HSE06 predicts that tin tetraiodide (SnI4) (P-43m) has a calculated E_gap of 1.43 eV. Measurements on SnI4 (Pa-3) find an optical gap of 2.6 eV (film, UV-vis absorption).
r²SCAN gives La2TiO3S2 (Cm) a cell volume per atom of 19.0 Å3/atom.
r2SCAN+rVV10 with independent particles and HSE06's gap, at long wavelengths gives Mg5TaO3N3 (Cm) (gap: HSE06, wavelength: 1550, thickness: 500) a long-wavelength refractive index (IPA) of 2.28 and an independent-particle birefringence Δn in the long-wavelength limit of 0.219.
PBEsol gives Na6SnSb (P-6m2) a magnetic moment of 0.00 μB per atom.